DFT results

HSE06 gives Na<sub>2</sub>CuAlAs<sub>2</sub> (space group Ibam, orthorhombic) a calculated smallest direct band-gap energy E<sub>g</sub>,dir of 1.45 eV. HSE06 gives Ca<sub>3</sub>PI<sub>3</sub> (space group Pm-3m, cubic) a calculated smallest direct band-gap energy E<sub>g</sub>,dir of 2.10 eV. HSE06 predicts that RbTlTe (space group F-43m) has a calculated smallest direct band-gap energy E<sub>g</sub>,dir of 2.14 eV. r2SCAN0 predicts that Ba<sub>2</sub>MgF<sub>6</sub> (space group I4/mmm, tetragonal) has a calculated smallest direct band-gap energy E<sub>g</sub>,dir of 10.26 eV, a volumetric mass density of 5.22 g/cm^3 and a ΔE vs. competing phases of 9 meV atom⁻¹. HSE06 gives PbHfO<sub>3</sub> (space group Cmcm, orthorhombic) a calculated smallest direct band-gap energy E<sub>g</sub>,dir of 3.89 eV. Measurements on PbHfO3 (perovskite, Pbam) find a band gap of 3.4 eV (optical measurement). HSE06 predicts that Cs<sub>3</sub>AgSe (space group Pnma, orthorhombic) has a calculated smallest direct band-gap energy E<sub>g</sub>,dir of 1.97 eV. r²SCAN gives Na<sub>2</sub>CoFeO<sub>4</sub> (space group P2/m, monoclinic) a calculated smallest direct band-gap energy E<sub>g</sub>,dir of 0.88 eV. r²SCAN predicts that ScCrS<sub>3</sub> (space group R3c, rhombohedral) has a calculated smallest direct band-gap energy E<sub>g</sub>,dir of 1.10 eV. HSE06 predicts that CsSrH3 (space group Pm-3m) has a calculated smallest direct band-gap energy E<sub>g</sub>,dir of 3.85 eV. HSEsol predicts that half-Heusler LiMgSb has a calculated smallest direct band-gap energy E<sub>g</sub>,dir of 2.51 eV, a volumetric mass density of 3.56 g/cm^3 and a ΔE vs. competing phases of -81 meV atom⁻¹. r2SCAN+rVV10 predicts that CuAlP<sub>2</sub>S<sub>6</sub> (space group P-31c, trigonal) has a calculated smallest direct band-gap energy E<sub>g</sub>,dir of 1.80 eV. HSE06 gives TlLaF<sub>6</sub> (space group P2<sub>1</sub>/m, monoclinic) a calculated smallest direct band-gap energy E<sub>g</sub>,dir of 5.00 eV. HSE06 predicts that LiMgAlF<sub>6</sub> (space group P-31c, trigonal) has a calculated smallest direct band-gap energy E<sub>g</sub>,dir of 10.30 eV. HSE06 gives ZnBe<sub>2</sub>N<sub>2</sub> (space group Amm2, orthorhombic) a calculated smallest direct band-gap energy E<sub>g</sub>,dir of 3.53 eV, a volumetric mass density of 4.21 g/cm^3 and a ΔE vs. competing phases of 45 meV atom⁻¹. HSE06 gives LiCu3Cl4 (space group C2) a calculated smallest direct band-gap energy E<sub>g</sub>,dir of 3.42 eV. HSE06 gives TlCdI<sub>3</sub> (space group Cmcm, orthorhombic) a calculated smallest direct band-gap energy E<sub>g</sub>,dir of 2.98 eV. HSE06 gives KNbCl6 (space group R3) a calculated smallest direct band-gap energy E<sub>g</sub>,dir of 3.30 eV. HSE06 gives ordered AuI<sub>0.75</sub>Cl<sub>0.25</sub> (space group Cmm2, orthorhombic) a calculated smallest direct band-gap energy E<sub>g</sub>,dir of 2.36 eV. HSE06 predicts that RbAuF4 (space group I4/mcm) has a calculated smallest direct band-gap energy E<sub>g</sub>,dir of 4.86 eV, a calculated SOC-corrected band gap of 4.75 eV and a volumetric mass density of 4.97 g/cm^3. Measurements on RbAuF4 (I4/mcm) find a density of 5.25 g/cm³ (KBrF4 type, powder, X-ray density). HSE06 gives MnSbO<sub>4</sub> (space group P-1, triclinic) a calculated smallest direct band-gap energy E<sub>g</sub>,dir of 2.83 eV. r2SCAN+D4 predicts that (POCl<sub>3</sub>)(Cl<sub>2</sub>) (space group Cm, monoclinic) has a calculated smallest direct band-gap energy E<sub>g</sub>,dir of 3.41 eV. HSE06 gives TlSiI<sub>3</sub> (space group Pna2<sub>1</sub>, orthorhombic) a calculated smallest direct band-gap energy E<sub>g</sub>,dir of 1.69 eV. PBE predicts that YbBrF (space group P4/nmm) has a calculated smallest direct band-gap energy E<sub>g</sub>,dir of 0.28 eV. PBE predicts that LuCuS<sub>2</sub> (space group P2<sub>1</sub>/c, monoclinic) has a calculated smallest direct band-gap energy E<sub>g</sub>,dir of 1.29 eV.